Calculated properties

Calculations on the sodium indium oxide NaInO₂ (R3̄m) with PBE0@PBE yield a calculated Eg^dir of 4.288 eV. In the lab, NaInO2 (R-3m) shows a band gap of 3.9 eV (powder).
Calculations on InNO₄ (P3₂21) (-3% axial strain in the [112̄0] direction) with HSE06@PBE yield a calculated Eg^dir of 3.837 eV.
With LDA, we obtain for the cadmium sulfide CdS (P6₃mc) (+0.5% (101̄0) biaxial strain) a calculated Eg^dir of 0.813 eV. Measurements on unstrained CdS (zincblende, F-43m) find a band gap of 2.31 eV (direct).
With PBE0@PBE, we obtain for ordered W₀.₇₅Mo₀.₂₅O₃ (P4) (-3% axial strain in the [001] direction) a calculated Eg^dir of 2.670 eV.
Calculations on CO2 (P3121) with GW (G₀W₀@PBE) yield a calculated Eg^dir of 9.314 eV.
With GW (G₀W₀@PBE), we obtain for the barium titanium oxide BaTiO₃ (Amm2) a calculated Eg^dir of 4.492 eV. In experiments on BaTiO3 (tetragonal, P4mm), the smallest direct gap is 3.05 eV (single crystal, 298 K, from k^2 extrapolation, optical absorption edge).
Calculations on GeSnO₃ (Amm2) with HSEsol yield a calculated Eg^dir of 3.463 eV.
With PBE, we obtain for rutile MgF₂ (ε_biax = +3% in the (001) plane, all other strains zero) a calculated Eg^dir of 6.513 eV. When unstrained MgF2 (P42/mnm) is measured, the band gap is 12.4 eV (reflectance).
Calculations on the lead zirconium titanium oxide Pb₂ZrTiO₆ (P4mm) with B3LYP yield a calculated Eg^dir of 4.598 eV.
Calculations on the indium gallium arsenide In₂GaAs₃ (I4̄m2) (-1.6% (001) biaxial strain) with HSE06 yield a calculated Eg^dir of 0.392 eV.
With HSE06@PBE, we obtain for AsNbO₄ (Pmn2₁) (-1.2% axial strain in the [001] direction) a calculated Eg^dir of 4.086 eV.
Calculations on Si₆GeC₅ (P31m) (-1% (0001) biaxial strain) with HSE06@PBE yield a calculated Eg^dir of 2.191 eV.
Calculations on w-BN (P63mc) (-0.75% biaxial strain in the (0001) plane) with HSE06@PBE yield a calculated Eg^dir of 9.994 eV. Measurements on BN (hexagonal (layered), P63/mmc) find a smallest direct gap of 6.42 eV (film, 300 K, photocurrent excitation spectroscopy).
Calculations on a 2D form of Sn₂NBr (ΔL/L0 = +1.6% along the in-plane direction orthogonal to a shortest lattice vector, other dimensions clamped) with PBE yield a calculated Eg^dir of 0.790 eV.
Calculations on ordered Ge₀.₂₅Si₀.₇₅C (P3m1) with HSE06@PBE yield a calculated Eg^dir of 4.366 eV.
With PBE0@PBE, we obtain for ordered Ge₁.₅Si₁.₅N₄ (P6̄) (+3.6% (0001) biaxial strain) a calculated Eg^dir of 4.214 eV.